Simulation summary

Crystal  System  lab value  Method  Calculated band gap Eg [eV]
delta-TiH2(111)  12.8 Å thick  bulk TiH2 (Fm-3m): band gap = 0 eV (metallic, no gap)  r²SCAN  0.0